Within PBEsol, Mo6Ti in R-3m is found to have a bulk modulus K of 255 GPa.

Pb3S2Se in P-3m1 was studied in PBEsol, where its lowest zone-center optical phonon frequency (negative if imaginary) equals 45.57 1/cm, its lattice thermal conductivity (κxx + κyy + κzz)/3 at room temperature equals 1.508 W m-1 K-1, its lattice thermal conductivity perpendicular to the c axis at room temperature equals 1.466 W m-1 K-1 and its directionally averaged lattice thermal conductivity at room temperature without isotope scattering equals 1.510 W m-1 K-1.

Within LDA (VWN), Zr2Ru3Si in R-3m is found to have an electronic density of states near the Fermi level (within about 0.2 eV) of 0.980 states/eV per atom.

Within r2SCAN+D3(BJ), Sn3S3Se2Te in P3m1 is found to have an electronic density of states near the Fermi level (within about 0.2 eV) of 0.336 states/eV per atom.

NiRu2Y3 in P4/mmm (biaxially strained by +2% in the (110) plane, cell otherwise fixed) was studied in r2SCAN, where its lowest zone-center optical phonon frequency (negative if imaginary) equals 59.95 1/cm.

Ba2La4O7S in R3m was studied in HSE06 (remark: without LO-TO splitting), where its ω_max(Γ) equals 469 1/cm.

Experimentally, MgGeO3 (C2/c) has a volume of 10.88 Å³/atom (293 K, diffraction). post-perovskite MgGeO3 in Cmcm was studied in rMS-RPBEl, where its volume per atom equals 9.4 Å^3/atom.

Within HSE06, NiO3Sn in R-3 is found to have a calculated Eg of 3.37 eV.

Within PBEsol, Cs2GaCl5 in I4mm is found to have a bulk modulus K of 11 GPa.

Al6IrRuTi in P4mm was studied in PET-OMat-S (machine-learned potential), where its elastic stiffness constant C44 equals 55.96 GPa, its Voigt-Reuss-Hill Poisson ratio ν_VRH equals 0.302, its speed of sound (longitudinal, polycrystalline) equals 5.697 km s⁻¹, its vt (polycrystal) equals 3.033 km s⁻¹ and its θD^el equals 384.8 K.

Within HSE06, AuK5O2Se in P4/mmm (in the unit cell of K5AuO2Te) is found to have a calculated lowest direct band-gap energy E_dir of 2.719 eV.

AlInLi2Se4 in I-4 was studied in HSE06, where its bulk modulus K equals 37 GPa.

Within HISS, AlAsGa3P2Sb in Pmm2 is found to have a G_VRH of 51.84 GPa, a Hill Young's modulus EH of 128.2 GPa, a highest zone-center phonon frequency of the computed cell of 419.4 1/cm, a mixing energy relative to Ga4P2AsSb and Al4P2AsSb in the Pmm2 structure of -7.166 meV per atom, a Voigt-Reuss-Hill Poisson ratio ν_VRH of 0.236 and a HV (empirical estimate) of 7.828 GPa.

Cs2ZrCl4Br2 in C2/m was studied in vdW-DF2, where its lowest zone-center optical phonon frequency (negative if imaginary) equals 36.34 1/cm.

Li2S2ScSe2Tl in P1 was studied in PBEsol, where its lowest zone-center optical phonon frequency (negative if imaginary) equals 56.54 1/cm.

Within HSE06, AlGaIn2P4 in Pm (uniaxial strain ∥ [010]: -3%, transverse dimensions constant) is found to have a mean nearest-neighbor separation of 2.390 Å, a minimum distance from Al to its nearest neighbors of 2.341 Å and a longest center-to-vertex distance in the Al coordination polyhedron of 2.417 Å.